First-principles data

[SCAN] L12 Rh3Ti: ΔHf = -0.71 eV atom⁻¹
[r2SCAN] AlCuPt2 (P3m1, #156): ΔHf = -0.36 eV atom⁻¹
[PBEsol] Al2TiTa (P4/mmm, #123), superlattice period 1 + 1: ΔHf = -0.32 eV atom⁻¹
[LDA] pyrite FeS2: ΔHf = -0.92 eV atom⁻¹; vs experiment: formation enthalpy = -171.5 kJ/mol (pyrite, 298.15 K)
[PET-OMAD-S (machine-learned potential)] ZrHfC (R3m, #160): ΔHf = -0.70 eV atom⁻¹
[PBEsol] InGaAlN3 (P3m1): ΔHf = -0.62 eV atom⁻¹
[PET-OMAD-S (machine-learned potential)] VNb3 (Fm-3m, #225): ΔHf = 0.05 eV atom⁻¹
[PBEsol] CsCl-type MgLi: ΔHf = -0.06 eV atom⁻¹
[PBE] SnPd2Au (P-6m2, #187): ΔHf = -0.13 eV atom⁻¹
[r2SCAN] D022 NbAl3 (I4/mmm): ΔHf = -0.49 eV atom⁻¹
[r2SCAN] Sn2Ni (P-3m1, #164): ΔHf = 0.05 eV atom⁻¹
[r²SCAN+SOC] Ti2CuAg (P3m1, #156) (remark: doubtful: it includes the strain energy of another functional's geometry): ΔHf = 0.10 eV atom⁻¹
[PBE] Hf2TiC3 (P-3m1): ΔHf = -0.93 eV atom⁻¹
[PBE] HfTi2N3 (I4/mmm) (remark: doubtful: it includes the strain energy of another functional's geometry): ΔHf = -1.81 eV atom⁻¹
[PET-OMat-S (machine-learned potential)] PtCuAg (F-43m, #216): ΔHf = 0.24 eV atom⁻¹
[PET-MAD-S 1.6 (machine-learned potential)] ordered Hf0.5Zr0.5WN2 (I-4m2, #119): ΔHf = -0.83 eV atom⁻¹
[PBEsol] B2 RuTi (Pm-3m, #221): ΔHf = -0.76 eV atom⁻¹; vs experiment: formation enthalpy = -154 kJ/mol (calorimetry)
[LDA] AlRh (P63/mmc, #194): ΔHf = -0.73 eV atom⁻¹; vs experiment: AlRh (Pm-3m): formation enthalpy = -212.7 kJ/mol (powder, direct synthesis calorimetry)
[SevenNet-l3i5 (machine-learned potential)] Ba2NF (R-3m, #166): ΔHf = -1.77 eV atom⁻¹
[PBEsol] WVZrC2 (R3m, #160): ΔHf = -0.43 eV atom⁻¹
[LDA] scheelite-type PbWO4 (I41/a): ΔHf = -2.22 eV atom⁻¹; vs experiment: formation enthalpy = -1121 kJ/mol (298 K, Kubaschewski's thermochemical tables)
[PBE] ordered Cs0.25K0.75Cl (Pm-3m, #221): ΔHf = -1.97 eV atom⁻¹
[PET-OMAD-S (machine-learned potential)] Mg4Ag3PdSb4 (P-43m): ΔHf = -0.35 eV atom⁻¹
[r2SCAN] Ru3Cu (P-6m2): ΔHf = 0.12 eV atom⁻¹